Simulation summary

rhombohedral Zn₇S₄Se₃ [R3m], +1.6% biaxial strain parallel to (0001); r²SCAN; lattice parameter a 3.956 Å; lattice constant c 66.16 Å; density 4.571 g cm⁻³; average nearest-neighbor distance ⟨d_NN⟩ 2.372 Å; minimum first-shell coordination distance d_min of S 2.332 Å; distance from S to its farthest first-shell neighbor 2.389 Å
tetragonal TiAl₂SrO₆ [P4/mmm]; CHGNet 0.3.0 (machine-learned potential); Hill shear modulus 95.26 GPa; Young's modulus E in the Hill approximation 247.5 GPa; stiffness matrix element C11 350.7 GPa; stiffness matrix element C12 122.5 GPa; stiffness matrix element C13 128.9 GPa; stiffness matrix element C33 389.0 GPa
orthorhombic Pb₂SSe [Amm2]; LDA (remark: without LO-TO splitting); highest optical phonon frequency at Γ 214 cm^-1
Ge3Si3N8 [P-6]; GGA-PBEsol (remark: doubtful); harmonic mean of the directional hole effective masses 4.397 m_e
cubic perovskite KMnF3 [Pm-3m]; GGA-PBE; theoretical VBM–CBM gap 2.4 eV
Li2BiNbO6 [P4/m], at 16 GPa; r²SCAN; lattice parameter a 5.296 Å; lattice constant c 3.912 Å; density 6.230 g cm⁻³; average nearest-neighbor distance ⟨d_NN⟩ 2.017 Å; minimum first-shell coordination distance d_min of Li 2.308 Å; distance from Li to its farthest first-shell neighbor 2.308 Å
tetragonal SnTi₂PbS₆ [P4/mmm]; GGA-PBEsol; formation enthalpy -0.8 eV atom⁻¹
cubic CrSi [P2₁3]; GGA-PBEsol; theoretical VBM–CBM gap 0.0 eV; vs experiment: band gap = 0 eV (metallic, no gap)
cubic perovskite TiPbO₃; GLLB-SC; theoretical VBM–CBM gap 3.1 eV
cubic TiBaO₃; MACE-MPA-0+D3(BJ) (machine-learned potential); lowest optical phonon frequency at Γ (imaginary shown as negative) -199.8 cm^-1
trigonal Y₂AlLaO₆ [P3m1], using the LaScY₂O₆ cell parameters; GGA-PBE; average nearest-neighbor distance ⟨d_NN⟩ 2.213 Å; average nearest-neighbor distance at the 4-coordinate Al site 2.071 Å
t-ZrO₂, +2.4% equibiaxial strain in (001), other strain components zero; GGA-PBEsol; strain energy E_s 21.64 meV atom⁻¹; ⟨σ_∥⟩ (tension positive) 12.90 GPa
KLiMn3O6 [C2]; r²SCAN (remark: doubtful: the run may have ended in a false, metastable or unconverged electronic or spin state); harmonic mean of the directional hole effective masses 3.069 m_e; highest spin magnetic moment among all atomic sites 3.677 μB
trigonal Sn₂InAg [P-3m1]; PET-OMat-S (machine-learned potential); lowest optical phonon frequency at Γ (imaginary shown as negative) 30.52 cm^-1
NbMo4 [I4/mmm]; r²SCAN (remark: doubtful: it includes the strain energy of another functional's geometry); formation enthalpy 0.3 eV atom⁻¹
trigonal ZnMgO₂ [P3m1], uniaxial strain ε = -2.25% along [11-20]; PBE+D3; theoretical VBM–CBM gap 1.3 eV; vs experiment: Mg0.5Zn0.5O (alloy): band gap = 4.5 eV (film, metastable solid solution)
tetragonal GaCuBTe₄ [I-4]; GGA-PBEsol; theoretical VBM–CBM gap 0.0 eV
HfZrO4 [Pmmn], -3% biaxial strain in the (001) plane; GGA-PBEsol; electron band mass 1.01 m_e
orthorhombic TiHf₄C₅ [Immm]; MACE-MPA-0 (machine-learned potential); bulk modulus B 270 GPa
tetragonal Al₂Ni [I4/mmm]; GGA-PBEsol; mean atomic volume 13 Å³/atom
orthorhombic Zn₂BeS₂Se [Imm2]; GGA-PBEsol; harmonic mean of the directional hole effective masses 0.388 m_e; Hill shear modulus 40.11 GPa; Young's modulus E in the Hill approximation 103.0 GPa; Poisson's ratio (Voigt–Reuss–Hill average) 0.283; aggregate compressional wave velocity V_P 5.581 km s⁻¹
TiAl3-type Pd₃V, -2.4% biaxial strain parallel to (001); PET-OMat-S (machine-learned potential); mean atomic volume 14 Å³/atom; vs experiment: unstrained Pd3V (I4/mmm): volume = 14.34 Å³/atom (diffraction)
rhombohedral Al₂GaInO₆ [R3]; GGA-PBE (remark: doubtful: it includes the strain energy of another functional's geometry); formation enthalpy -2.3 eV atom⁻¹
orthorhombic V₃TiO₈ [Cmmm]; HSE06; highest spin magnetic moment among all atomic sites 0.837 μB
orthorhombic AlIrTa₂ [Pmmm], using the Ta₂CuAl cell parameters; GGA-PBE (remark: doubtful); ⟨v_F⟩ 4.079 10⁵ m/s
orthorhombic AlCuCoPt [Pmmm], under 9 GPa; CHGNet 0.3.0 (machine-learned potential); mean atomic volume 12 Å³/atom
tetragonal AlPO₄ [I-4], +1% biaxial strain parallel to (001); r²SCAN; static k value 4; vs experiment: unstrained AlPO4 (phase not stated): static permittivity = 3 (microwave dielectric ceramic)
orthorhombic Ta₃HfC₄ [Pmmm]; PET-OMat-S (machine-learned potential) (remark: without LO-TO splitting); highest optical phonon frequency at Γ 662 cm^-1
rhombohedral TaVC₂ [R-3m]; GGA-PBE; density of electronic states g(E) within roughly 0.2 eV on either side of the Fermi level 0.423 states/eV per atom; ⟨v_F⟩ 4.768 10⁵ m/s
galena (PbS) [Fm-3m], -0.75% biaxial strain parallel to (001); GGA-PBE (remark: doubtful); lowest optical phonon frequency at Γ (imaginary shown as negative) 45.43 cm^-1
Ni4SiGe3 [Pm], +1% uniaxial strain along [010]; GGA-PBEsol (remark: doubtful); strain energy E_s 0.209 meV atom⁻¹
rhombohedral AlBNAs [R3m]; PET-OMat-S (machine-learned potential); formation enthalpy -0.6 eV atom⁻¹